ruthenium diboride (Pmmn) was studied in DFT-r2SCAN, where its DOS near EF (about ±0.2 eV) equals 0.193 states/eV per atom.
Nb2CN (P4/nmm) was studied in DFT-PBE, where its unit-cell edge length a equals 3.141 Å, its unit-cell edge length c equals 8.951 Å, its crystallographic density Dx equals 7.967 g cm⁻³, its average nearest-neighbor distance ⟨dNN⟩ equals 2.207 Å, its shortest N–neighbor distance in the first coordination shell equals 2.221 Å and its distance from N to its farthest first-shell neighbor equals 2.278 Å.
Within DFT-r2SCAN, AlB2-type magnesium diboride (at p = 9 GPa) is found to have a DOS near EF (about ±0.2 eV) of 0.212 states/eV per atom, an average Fermi velocity of 8.941 10⁵ m/s, an unscreened plasma energy averaged over polarisation directions of 7.377 eV, a free-carrier plasma energy in the ab plane of 7.446 eV, a c-axis unscreened plasma energy of 7.236 eV and a directionally averaged resistivity–mean free path product of 8.814 10⁻¹⁶ Ω m². Experimentally, MgB2 (P6/mmm) has a plasma energy of 6.3 eV (roughly, along c, from the spectral weight below 1.7 eV, at room temperature, by ellipsometry and reflectivity, on a single crystal). Experimentally, MgB2 (P6/mmm) at ambient pressure has a plasma energy of 6.3 eV (in the basal plane, 295 K, ellipsometry and reflectivity).
Within DFT (LDA), Lu3In2N5 (C2/m) (remark: doubtful) is found to have a hole effective mass (harmonic mean over directions) of 0.837 m_0.
Within LAK, BaWP2O8 (C2/m) (remark: doubtful: it includes the strain energy of another functional's geometry) is found to have an E_form of -2.6 eV/atom.
Within DFT-PBE, GeTiO3 (Amm2) (at p = 4 GPa) is found to have a unit-cell edge length a of 3.768 Å, a unit cell dimension b of 5.521 Å, a unit-cell edge length c of 5.813 Å, a crystallographic density Dx of 4.628 g cm⁻³, an average nearest-neighbor distance ⟨dNN⟩ of 1.863 Å and a shortest Ge–neighbor distance in the first coordination shell of 1.937 Å.
Within SevenNet-l3i5 (machine-learned potential), a sheet of elemental antimony is found to have an average in-plane Young's modulus Y2D of 20.92 N/m and a maximum zone-centre vibrational frequency of the computational cell of 144.2 1/cm.
Within DFT-PBE, Cd5S4Se (R3m) is found to have a theoretical E_gap of 0.7 eV.
ScTi3C4 (Cmmm) (-1.5% biaxial strain in the (010) plane) was studied in DFT-PBE, where its DOS near EF (about ±0.2 eV) equals 0.259 states/eV per atom, its strain energy Es equals 8.012 meV/atom and its mean in-plane stress (negative in compression) equals -8.337 GPa.
Within PBEsol+SOC, indium monobismuthide (P4/nmm) (uniaxially strained by +1.2% along [001]) is found to have a theoretical E_gap of 0.0 eV.
Within DFT-PBEsol, Al8As7Sb (Pm) (remark: doubtful) is found to have an average high-frequency dielectric constant of 9.935 and an isotropically averaged refractive index n(λ → ∞) of 3.152.
Within revTPSS, W4Mo3N7 (P-6m2) (ordered, space group P-6m2, 14% unlike pairs) is found to have a DOS near EF (about ±0.4 eV) of 0.531 states/eV per atom.
Within DFT (LDA), MgSc7 (P-6m2) is found to have a cell volume per atom of 22 Å³/atom.
Within DFT-PBE, titanium monosilicide (Cmmm) (biaxially strained by +2.4% in the (100) plane, cell otherwise fixed) (remark: without LO-TO splitting) is found to have a highest phonon wavenumber at q = 0 (without LO–TO splitting) of 318 1/cm.
Within DFT-PBEsol, magnesium molybdate (Cmcm) is found to have a transverse elastic wave velocity in the polycrystal of 3.241 km/s and a θD from the mean sound velocity of 453.5 K.
Within PW91, Pb2SnTiO6 (Pmm2) is found to have an E_form of -1.9 eV/atom.